DFT (r2SCAN) gives cubic MgPt7 (No. 225) a ΔEf of -0.35 eV/atom. Measurements on it find a formation enthalpy of -211.2 kJ/mol (powder, 298 K, solution calorimetry in liquid tin).
r2SCAN shifted to the HSE06 gap gives YScSi4CN6 (P63mc) an ordinary index no at 589 nm (E ⊥ c) of 2.40 and a refractive index for 589 nm light polarised parallel to the c-axis of 2.35.
DFT (r2SCAN) gives tetragonal LaScPd6 (No. 123) a color coordinate L* of 78, a colour parameter a* of -2, a b* of -3 and a C*ab of 4.
r2SCAN+rVV10 shifted to the HSE06 gap predicts that monoclinic CsCoRhSe3 (No. 11) has a principal refractive index at 589 nm (axis close to the bc-plane normal) of 2.82, a refractive index for 589 nm light polarised parallel to the c-axis of 3.69 and a refractive index for 589 nm light polarised at an angle of 4° to the b-axis of 3.86.
DFT (r2SCAN) predicts that cubic VMnFeIr (No. 216) has an unscreened Drude plasma energy of 2.93 eV, an energy of the lowest plasmon mode of 14.51 eV, a −ε′/ε″ (633 nm) of 0.14, a percentage of solar radiation absorbed by an opaque slab of 35 %, a T_lum (film thickness 10 nm) of 13 % and an average interband dielectric loss factor ε″ over the 800–2500 nm band of 61.
DFT (r2SCAN) gives Sr2Ag3Sn5 (Ibam) a Fermi-level density of states of 0.22 per eV per atom.
DFT (r2SCAN) predicts that NbRu3Al2 (P4/mmm) has an imaginary part of the interband dielectric function at 0.5 eV of 18, an imaginary part of the interband dielectric function at 0.75 eV of 7.4, an imaginary part of the interband dielectric function at 1 eV of 8.4, an imaginary part of the interband dielectric function at 1.25 eV of 8.6, an imaginary part of the interband dielectric function at 1.5 eV of 14 and an imaginary part of the interband dielectric function at 2 eV of 23.
DFT (r2SCAN) gives rhombohedral ordered Hf0.5Ti0.5Mn2 (No. 160) a total magnetic moment per atom of 0.67 μB/atom.